Simulation summary

[HSE06+D3] C11H12FAtN4O3 (space group P1): theoretical energy band gap = 3.89 eV
[GGA-PBEsol] Cu₂B₂SSe₃ (space group P1, triclinic), C2 atomic arrangement with 50% mixed pairs (remark: doubtful: it relaxed to a cell whose proportions differ from the given one's by over 8%): theoretical energy band gap = 1.29 eV
[vdW-DF3-opt2] Na₂AgAsS₄ (space group I4̄, tetragonal): theoretical energy band gap = 1.22 eV
[LDA] In₄Ga₂Se₅S (space group P3m1, trigonal), ε_[11̄00] = +2.4%, uniaxial: theoretical energy band gap = 0.20 eV
[LAK] TaNi₆Cd (space group P4/mmm, tetragonal), (001) plane strained biaxially by -2%: theoretical energy band gap = 0.00 eV
[rVV10] C₅H₅NTe₃ (space group P1̄, triclinic): theoretical energy band gap = 0.21 eV
[WC] beta-HgS, ε = -3.6% along [111], all other strain components zero: theoretical energy band gap = 0.00 eV [experiment: HgS (F-43m): optical gap 0.54 eV (film, absorption edge from transmission and reflection)]
[M06-SX] Sc₂H₂FBr₃ (space group P3m1, trigonal), +4.5% shear, axes [112̄0] and [0001]: theoretical energy band gap = 4.42 eV
[PBEsol+DMFT] Fe₄Ni₃ (space group I4/mmm, tetragonal): theoretical energy band gap = 0.00 eV
[GGA-PBEsol] PdAuIn (space group I4mm), -2.25% uniaxial strain along [001], other dimensions held: theoretical energy band gap = 0.00 eV
[HSE] A-type Lu₂O₃: theoretical energy band gap = 5.59 eV [experiment: Lu2O3 (cubic, Ia-3): band gap 5.8 eV]
[GGA-PBEsol] Ni3Pb4 (space group C2/m): theoretical energy band gap = 0.00 eV
[GFN1-xTB (tight binding)] Ge5SiC4 (space group Imm2), at 6 GPa: theoretical energy band gap = 0.00 eV
[HSE03] Sc2Pd2Pb (space group P4/mbm), +3% biaxial strain in the (110) plane: theoretical energy band gap = 0.00 eV
[r2SCAN+rVV10] Ti₁₀TaNb (space group C2/m, monoclinic), ε_biax = +3.6% in the (001) plane, all other strains zero: theoretical energy band gap = 0.00 eV
[LDA] Ti2PtNiSi2 (space group R3m), +2.4% uniaxial strain along [11-20]: theoretical energy band gap = 0.86 eV